Simulation summary

## 3C-silicon carbide in F-43m, under 2 GPa
GGA-PBE results
εs: 10.3
experimental value: SiC (3C, F-43m) at ambient pressure: static permittivity 9.7 (300 K)

## rock-salt strontium telluride in Fm-3m, under uniaxial strain of -1% in the [111] direction
GGA-PBE results
εs: 11.8

## B1 sodium bromide
GGA-PBEsol results
εs: 6.5
experimental value: static permittivity 5.99 (bulk)

## rock-salt RbCl in Fm-3m, +1.5% biaxial strain in the (001) plane
GGA-PBEsol results
εs: 5.7
experimental value: unstrained RbCl (NaCl type, Fm-3m): static permittivity 5

## wurtzite aluminum nitride in P6_3mc, under 12 GPa
r2SCAN+D4 results
εs: 7.7
experimental value: AlN (hexagonal, P63mc) at ambient pressure: static permittivity 9.1

## Cd2I3Cl in R-3m
PBE+D3(BJ) results
εs: 9.6

## Cs2TiCl3Br3 in R3m
GGA-PBEsol results
εs: 7.8

## GaAl3N4 in P-43m, +1% biaxial strain in the (001) plane
GGA-PBE results
εs: 9.2

## FeRuS4 in P2/m, under biaxial strain of +1.5% in the (010) plane
GGA-PBEsol results
remark: doubtful
εs: 25.8

## HfSiO4 (hafnium silicate) in P-42_1m
GGA-PBEsol results
εs: 30.9
experimental value: HfSiO4 (I41/amd): static permittivity 9.71 (powder, LCR meter at 1 MHz)

## O4SiSn in C222_1, under uniaxial strain of +1.6% in the [100] direction
GGA-PBE results
εs: 5.3

## strontiofluorite (strontium fluoride)
GGA-PBEsol results
εs: 7.3
experimental value: static permittivity 6.465 (300 K, capacitance at 1 kHz)